Computed values

[GGA-PBEsol] L10 CoPt(110) [P4/mmm], 3.8 Å slab: net magnetic moment μ = 1.3 μ_B/atom
[LDA] Ni [Fm-3m], (001) surface, 10.5 Å film: net magnetic moment μ = 0.6 μ_B/atom
[GGA-PBEsol] L10 NiFe(101), 4.1 Å slab: net magnetic moment μ = 1.8 μ_B/atom
[GGA-PBE] IrCo [R-3m], (11-20) surface, 5.2 Å film: net magnetic moment μ = 0.9 μ_B/atom
[GGA-PBEsol] β-FeB [Pnma], (001) surface, 5.9 Å film: net magnetic moment μ = 0.9 μ_B/atom
[r²SCAN] NbMnGe4, (100) film, t_film ≈ 8 Å, surface ∥ parent {001}_tet, Pb replacing the outermost Ge: net magnetic moment μ = 0.5 μ_B/atom
[WC] Fe3Sn [P63/mmc]: net magnetic moment μ = 1.7 μ_B/atom; vs expt.: net moment 1.7 μB/atom (at 2 K, by SQUID magnetometry, on a single crystal)
[optB88-vdW] Rb2ZnNiCl6 [P-3m1]: net magnetic moment μ = 0.2 μ_B/atom
[rSCAN] AgCrSeTe [Cm]: net magnetic moment μ = 0.8 μ_B/atom
[GGA-PBEsol] CdHfRe2Fe2 [Pm]: net magnetic moment μ = 0.4 μ_B/atom
[GGA-PBEsol] PdNi3, (110) film, ~8 Å slab cut parallel to the {111} planes of the cubic parent structure: net magnetic moment μ = 0.6 μ_B/atom
[GGA-PBE] ScMnNi2P2(010) [Pmc21], 20.6 Å slab: net magnetic moment μ = 0.5 μ_B/atom
[GGA-PBEsol] iron platinum(11-20) [R-3m], 6.7 Å slab: net magnetic moment μ = 1.7 μ_B/atom
[rev-vdW-DF2] FeNiCl4 [C2/m]: net magnetic moment μ = 1.0 μ_B/atom
[GGA-PBE] 1T-vanadium(IV) telluride [P-3m1], sheet, layer count 1: net magnetic moment μ = 0.2 μ_B/atom
[MS2] BaMoAs2O8 [C2/m]: net magnetic moment μ = 0.2 μ_B/atom
[LDA] CoFe [Pm-3m], (110) surface, 6.0 Å film: net magnetic moment μ = 2.2 μ_B/atom
[GGA-PBE] HfVSe2Te2 [Pm]: net magnetic moment μ = 0.2 μ_B/atom
[GGA-PBEsol] MnNbSi2 [P21]: net magnetic moment μ = 0.3 μ_B/atom
[r²SCAN] L12 FeNi3: net magnetic moment μ = 1.3 μ_B/atom; vs expt.: saturation moment per atom 1.2 μB (Cu3Au type, ordered, approximate)
[GGA-PBEsol] SrFePdGe2 [I-4m2]: net magnetic moment μ = 0.4 μ_B/atom
[GGA-PBEsol] MnPtAs [F-43m]: net magnetic moment μ = 1.3 μ_B/atom
[RPBE] CoCu [P-6m2], (11-20) surface, 4.9 Å film: net magnetic moment μ = 0.9 μ_B/atom
[revPBE] triiron carbide, (100) film, approximately 8 Å thick, with Os on the outermost Fe sites: net magnetic moment μ = 1.3 μ_B/atom
[WC] VFe, (110) film, approximately 10 Å thick, with Co on the outermost V sites (remark: doubtful): net magnetic moment μ = 1.0 μ_B/atom
[GGA-PBE] RuAg2(111) [Fm-3m], 7.2 Å slab: net magnetic moment μ = 0.7 μ_B/atom
[r2SCAN+rVV10] LaMnSi2 [Cmcm], (001) surface, 4.0 Å film: net magnetic moment μ = 1.0 μ_B/atom
[LDA] TiVO4(100) [Cmmm], 6.4 Å slab: net magnetic moment μ = 0.2 μ_B/atom
[HSE] Cs2MnH3F3 [Fmm2]: net magnetic moment μ = 0.3 μ_B/atom
[r²SCAN] CoCu2 [C2/m]: net magnetic moment μ = 0.6 μ_B/atom
[GGA-PBEsol] Co3PtPd8Ni4 [R3m] (remark: doubtful): net magnetic moment μ = 0.7 μ_B/atom
[r²SCAN] Fe3NiP2 [Pmn21]: net magnetic moment μ = 0.7 μ_B/atom